Calculated properties

* ilmenite-type TiZnO3 (0001) [R-3, rhombohedral], 9.2 Å film: MACE-MPA-0 (machine-learned potential) surface formation energy 0.6 J/m2
* L12 Rh3Hf: vdW-DF-cx density of states N(E) averaged over approximately EF ± 0.4 eV 0.916 states/eV per atom
* InGaZnO4 [Imma], neutral Zn-on-In antisite, 28-atom cell: hybrid DFT (HSE06) calculated maximum bandgap in the neighbourhood of the Fermi energy 2.541 eV, calculated ε(lowest unoccupied) − ε(highest occupied) 0.000 eV, total spin magnetic moment of the cell 1 Bohr magnetons, max. atomic spin moment ms 0.138 Bohr magnetons [measured: undoped InGaZnO4 (R-3m): band gap = 3.5 eV (single crystal)]
* AgCoAs4 [R-3m, rhombohedral]: DFT-PBE ΔHf 0.1 eV per atom
* 4H hexagonal Ag, Au on a lattice site (site 2 of 2), 6.25% Au: DFT-PBEsol (remark: doubtful) density of states N(E) averaged over approximately EF ± 0.4 eV 0.280 states/eV per atom
* hexagonal delafossite CuScO2 (11-20), 8.0 Å film: HSEsol calculated minimum direct energy gap 3.416 eV [measured: bulk CuScO2 (3-layer polytype, R-3m): optical gap = 3.88 eV (powder, UV-vis absorption spectra)]
* Sn2CuAu (10-10) [P-3m1, trigonal], 7.3 Å film: DFT-PBEsol (remark: doubtful) density of states N(E) averaged over approximately EF ± 0.2 eV 0.545 states/eV per atom
* Al2NP [R-3m], C substituting for N, 1 in 7: PET-MAD-S 1.6 (machine-learned potential) ΔE_sub 1.2 eV
* ordered SiAs0.5P0.5 [Cm, monoclinic], nanosheet, 1 layer: PBE+D3(BJ) me* 0.26 m_e
* ordered Mg0.5Zn0.5O [P-4m2, tetragonal], neutral missing Mg atom, 32-atom cell, from the pure elements: SevenNet-l3i5+D3(BJ) (machine-learned potential) energy of formation 8.2 eV
* ordered Ba0.5Sr0.5Bi2O4, nanosheet: DFT-PBEsol (remark: doubtful) IP 4.9 eV
* CuPt-ordered In2PAs [R3m], neutral H interstitial, 28-atom cell, from the pure elements: PBEsol+D3(BJ) (remark: doubtful: it includes the strain energy of another functional's geometry) energy of formation 1.0 eV
* Ga2In2AsN3 [Fmm2, orthorhombic]: DFT-PBEsol cell volume per atom 16 Å³ per atom
* VTiO4 (100) [P-42_1m, tetragonal], 9.1 Å film: DFT (r2SCAN) IP 5.8 eV
* PtSnS2Se2 [Pm, monoclinic], nanosheet, 1 layer: DFT (LDA) (remark: doubtful) CBM depth below vacuum 4.8 eV
* Si [Cmcm, orthorhombic], neutral H interstitial defect, under +1% of biaxial strain in the (11-20) plane, 32-atom cell, from the pure elements: PET-OMat-S (machine-learned potential) energy of formation 1.3 eV